Computed values

| Formula | Space group | System | Method | Remark | Result | experimental value |
|---|---|---|---|---|---|---|
| W₄MoCAs₄ | P3m1 | biaxially strained by -1.5% in the (112̄0) plane | PBEsol | - | theoretical band-gap energy 0.00 eV | - |
| barium aluminum zirconium oxide (BaAl₂ZrO₆) | R32 | - | PBEsol | - | formation energy from the elements -2.98 eV atom⁻¹ | - |
| rutile-type tungsten dioxide | - | - | PET-MAD-S 1.6 (machine-learned potential) | without LO-TO splitting | highest Γ-point phonon frequency 735 1/cm | - |
| niobium vanadium carbide (NbVC₂) | R3̄m | - | PBEsol | doubtful: it includes the strain energy of another functional's geometry | formation energy from the elements -0.54 eV atom⁻¹ | - |
| 3R-ScCuO₂ | - | - | PBEsol | doubtful | optical birefringence (extraordinary minus ordinary) -0.165 | - |
| In2GaAl3N6 | P31m | P31m order with 67% unlike pairs | PBE | - | cell parameter a 5.690 Å; unit-cell parameter c 5.358 Å; density ρ 5.132 g/cm^3; nearest-neighbor distance averaged over all atoms 1.952 Å | - |
| barium zirconium titanium oxide (Ba₂ZrTiO₆) | Pmm2 | -0.8% strain applied along the [100] axis | PBEsol | doubtful | mh* (harmonic average over directions) 1.216 m0 | - |
| intermetallic CoFe | R3̄m | starting from the R3̄m structure | PBE | - | density of states within about 0.2 eV of the Fermi energy 1.047 states/eV per atom; near-EF spin polarization -62.24 %; largest local magnetic moment (spin contribution) 2.501 Bohr magnetons | CoFe (ordered CsCl type, Pm-3m): ordered moment = 3.05 μB (for Fe, approximate) |
| intermetallic IrCu₅ | C2/m | - | PBE | - | theoretical band-gap energy 0.00 eV | - |
| Janus SnSSe | - | - | GW (G0W0@PBE) | - | theoretical band-gap energy 1.37 eV | SnSSe (alloy, P-3m1): band gap = 1.59 eV (nanostructure, diffuse reflectance) |
| O3-NaTiO2 | R-3m | on the lattice of CuTiO2 | PBEsol | - | nearest-neighbor distance averaged over all atoms 1.961 Å; mean bond length between the Na site and its 2 nearest neighbours 1.959 Å | - |
| PdCo | R-3m | - | PBEsol | not the ground state | average volume per atom 12.7 Å3/atom | - |